{"formula": "LiCrO2", "sg": "P4/mmm, #123", "xc": "harmonic phonons (r2SCAN+U, with PBE+U's Born charges)", "lowest ω_opt(Γ) (r2SCAN+U, < 0 if imaginary) [cm⁻¹]": 307, "r2SCAN+U wavenumber of the highest optical mode at Γ excluding the non-analytical term [cm⁻¹]": 615, "r2SCAN+U frequency of the lowest cell-doubling zone-boundary phonon (imaginary modes listed as negative) [cm⁻¹]": 175, "largest imaginary phonon frequency (r2SCAN+U, reported as negative, 0 if none) [cm⁻¹]": 0, "maximum phonon frequency ω_max calculated with r²SCAN+U [cm⁻¹]": 833, "average vibrational frequency from r2SCAN with a Hubbard U correction [cm⁻¹]": 417, "observed": "LiCrO2 (R-3m): highest zone-centre phonon 589 cm⁻¹ (powder, Raman scattering at ambient conditions)"}
{"formula": "Li2NiF4", "sg": "Imma, #74", "xc": "harmonic phonons (r2SCAN+U, with PBE+U's Born charges)", "lowest ω_opt(Γ) (r2SCAN+U, < 0 if imaginary) [cm⁻¹]": 133, "r2SCAN+U wavenumber of the highest optical mode at Γ excluding the non-analytical term [cm⁻¹]": 499, "r2SCAN+U frequency of the lowest cell-doubling zone-boundary phonon (imaginary modes listed as negative) [cm⁻¹]": 70, "largest imaginary phonon frequency (r2SCAN+U, reported as negative, 0 if none) [cm⁻¹]": 0, "maximum phonon frequency ω_max calculated with r²SCAN+U [cm⁻¹]": 608, "average vibrational frequency from r2SCAN with a Hubbard U correction [cm⁻¹]": 313}
{"formula": "rutile FeF2", "xc": "harmonic phonons (r2SCAN+U, with PBEsol+U's Born charges)", "lowest ω_opt(Γ) (r2SCAN+U, < 0 if imaginary) [cm⁻¹]": 65, "r2SCAN+U wavenumber of the highest optical mode at Γ excluding the non-analytical term [cm⁻¹]": 503, "r2SCAN+U frequency of the lowest cell-doubling zone-boundary phonon (imaginary modes listed as negative) [cm⁻¹]": 70, "largest imaginary phonon frequency (r2SCAN+U, reported as negative, 0 if none) [cm⁻¹]": 0, "maximum phonon frequency ω_max calculated with r²SCAN+U [cm⁻¹]": 533, "average vibrational frequency from r2SCAN with a Hubbard U correction [cm⁻¹]": 258, "observed": "highest zone-centre phonon 494 cm⁻¹ (Raman)"}
{"formula": "Li2CrO3", "sg": "Fddd", "xc": "harmonic phonons (r2SCAN+U, with PBEsol+U's Born charges)", "lowest ω_opt(Γ) (r2SCAN+U, < 0 if imaginary) [cm⁻¹]": 94, "r2SCAN+U wavenumber of the highest optical mode at Γ excluding the non-analytical term [cm⁻¹]": 728, "r2SCAN+U frequency of the lowest cell-doubling zone-boundary phonon (imaginary modes listed as negative) [cm⁻¹]": 70, "largest imaginary phonon frequency (r2SCAN+U, reported as negative, 0 if none) [cm⁻¹]": 0, "maximum phonon frequency ω_max calculated with r²SCAN+U [cm⁻¹]": 747, "average vibrational frequency from r2SCAN with a Hubbard U correction [cm⁻¹]": 404}
{"formula": "AlUO3", "sg": "Pm-3m, #221", "xc": "harmonic phonons (r2SCAN+U, with PBE+U's Born charges)", "lowest ω_opt(Γ) (r2SCAN+U, < 0 if imaginary) [cm⁻¹]": 165, "r2SCAN+U wavenumber of the highest optical mode at Γ excluding the non-analytical term [cm⁻¹]": 689, "r2SCAN+U frequency of the lowest cell-doubling zone-boundary phonon (imaginary modes listed as negative) [cm⁻¹]": -92, "largest imaginary phonon frequency (r2SCAN+U, reported as negative, 0 if none) [cm⁻¹]": -92, "maximum phonon frequency ω_max calculated with r²SCAN+U [cm⁻¹]": 795}
{"formula": "Li3NiMoO5", "sg": "P-1, #2", "xc": "harmonic phonons (r2SCAN+U, with PBEsol+U's Born charges)", "lowest ω_opt(Γ) (r2SCAN+U, < 0 if imaginary) [cm⁻¹]": 135, "r2SCAN+U wavenumber of the highest optical mode at Γ excluding the non-analytical term [cm⁻¹]": 720, "r2SCAN+U frequency of the lowest cell-doubling zone-boundary phonon (imaginary modes listed as negative) [cm⁻¹]": 71, "largest imaginary phonon frequency (r2SCAN+U, reported as negative, 0 if none) [cm⁻¹]": 0, "maximum phonon frequency ω_max calculated with r²SCAN+U [cm⁻¹]": 766, "average vibrational frequency from r2SCAN with a Hubbard U correction [cm⁻¹]": 359}
{"formula": "Li7Mn2O6F3", "sg": "P-31m, #162", "xc": "harmonic phonons (r2SCAN+U, with PBEsol+U's Born charges)", "lowest ω_opt(Γ) (r2SCAN+U, < 0 if imaginary) [cm⁻¹]": 149, "r2SCAN+U wavenumber of the highest optical mode at Γ excluding the non-analytical term [cm⁻¹]": 690, "r2SCAN+U frequency of the lowest cell-doubling zone-boundary phonon (imaginary modes listed as negative) [cm⁻¹]": 75, "largest imaginary phonon frequency (r2SCAN+U, reported as negative, 0 if none) [cm⁻¹]": 0, "maximum phonon frequency ω_max calculated with r²SCAN+U [cm⁻¹]": 729, "average vibrational frequency from r2SCAN with a Hubbard U correction [cm⁻¹]": 390}
{"formula": "CoMnF4", "sg": "R-3m, #166", "xc": "harmonic phonons (r2SCAN+U, with PBE+U's Born charges)", "lowest ω_opt(Γ) (r2SCAN+U, < 0 if imaginary) [cm⁻¹]": 135, "r2SCAN+U wavenumber of the highest optical mode at Γ excluding the non-analytical term [cm⁻¹]": 377, "r2SCAN+U frequency of the lowest cell-doubling zone-boundary phonon (imaginary modes listed as negative) [cm⁻¹]": -38, "largest imaginary phonon frequency (r2SCAN+U, reported as negative, 0 if none) [cm⁻¹]": -38, "maximum phonon frequency ω_max calculated with r²SCAN+U [cm⁻¹]": 452}
{"formula": "NaVF3", "sg": "Pnma, #62", "xc": "harmonic phonons (r2SCAN+U, with PBEsol+U's Born charges)", "lowest ω_opt(Γ) (r2SCAN+U, < 0 if imaginary) [cm⁻¹]": 78, "r2SCAN+U wavenumber of the highest optical mode at Γ excluding the non-analytical term [cm⁻¹]": 500, "r2SCAN+U frequency of the lowest cell-doubling zone-boundary phonon (imaginary modes listed as negative) [cm⁻¹]": 52, "largest imaginary phonon frequency (r2SCAN+U, reported as negative, 0 if none) [cm⁻¹]": 0, "maximum phonon frequency ω_max calculated with r²SCAN+U [cm⁻¹]": 555, "average vibrational frequency from r2SCAN with a Hubbard U correction [cm⁻¹]": 256}
{"formula": "LiZnCoF6", "sg": "P42nm, #102", "xc": "harmonic phonons (r2SCAN+U, with PBEsol+U's Born charges)", "lowest ω_opt(Γ) (r2SCAN+U, < 0 if imaginary) [cm⁻¹]": 66, "r2SCAN+U wavenumber of the highest optical mode at Γ excluding the non-analytical term [cm⁻¹]": 568, "r2SCAN+U frequency of the lowest cell-doubling zone-boundary phonon (imaginary modes listed as negative) [cm⁻¹]": 51, "largest imaginary phonon frequency (r2SCAN+U, reported as negative, 0 if none) [cm⁻¹]": 0, "maximum phonon frequency ω_max calculated with r²SCAN+U [cm⁻¹]": 586, "average vibrational frequency from r2SCAN with a Hubbard U correction [cm⁻¹]": 289}
{"formula": "Li7Cr2O6F3", "sg": "C2/m, #12", "xc": "harmonic phonons (r2SCAN+U, with PBEsol+U's Born charges)", "lowest ω_opt(Γ) (r2SCAN+U, < 0 if imaginary) [cm⁻¹]": 144, "r2SCAN+U wavenumber of the highest optical mode at Γ excluding the non-analytical term [cm⁻¹]": 692, "r2SCAN+U frequency of the lowest cell-doubling zone-boundary phonon (imaginary modes listed as negative) [cm⁻¹]": 74, "largest imaginary phonon frequency (r2SCAN+U, reported as negative, 0 if none) [cm⁻¹]": 0, "maximum phonon frequency ω_max calculated with r²SCAN+U [cm⁻¹]": 742, "average vibrational frequency from r2SCAN with a Hubbard U correction [cm⁻¹]": 379}
{"formula": "Na2VO(P2O7)", "sg": "P4bm", "xc": "harmonic phonons (r2SCAN+U, with PBEsol+U's Born charges)", "lowest ω_opt(Γ) (r2SCAN+U, < 0 if imaginary) [cm⁻¹]": -38, "r2SCAN+U wavenumber of the highest optical mode at Γ excluding the non-analytical term [cm⁻¹]": 1224, "r2SCAN+U frequency of the lowest cell-doubling zone-boundary phonon (imaginary modes listed as negative) [cm⁻¹]": -113, "largest imaginary phonon frequency (r2SCAN+U, reported as negative, 0 if none) [cm⁻¹]": -113, "maximum phonon frequency ω_max calculated with r²SCAN+U [cm⁻¹]": 1270}
{"formula": "NiCrF6", "sg": "R-3, #148", "xc": "harmonic phonons (r2SCAN+U, with PBE+U's Born charges)", "lowest ω_opt(Γ) (r2SCAN+U, < 0 if imaginary) [cm⁻¹]": 138, "r2SCAN+U wavenumber of the highest optical mode at Γ excluding the non-analytical term [cm⁻¹]": 633, "r2SCAN+U frequency of the lowest cell-doubling zone-boundary phonon (imaginary modes listed as negative) [cm⁻¹]": 83, "largest imaginary phonon frequency (r2SCAN+U, reported as negative, 0 if none) [cm⁻¹]": 0, "maximum phonon frequency ω_max calculated with r²SCAN+U [cm⁻¹]": 714, "average vibrational frequency from r2SCAN with a Hubbard U correction [cm⁻¹]": 318}